DFT results

| crystal | symmetry | functional | remark | calculated electronic band gap [eV] | expt. |
|---|---|---|---|---|---|
| barium tellurite | P21/m | r²SCAN | - | 3.1 | band gap = 3.7 eV (powder, diffuse reflectance) |
| trigonal Bi2Ge2Te5 | - | HSE06 | without spin-orbit coupling | 0.9 | - |
| CaAl2O4 | P21/m | HSE06 | - | 6.9 | - |
| potassium copper zirconium selenide KCuZrSe3 | Cmcm | HSE06 | - | 1.0 | band gap = 0.9 eV (powder, diffuse reflectance) |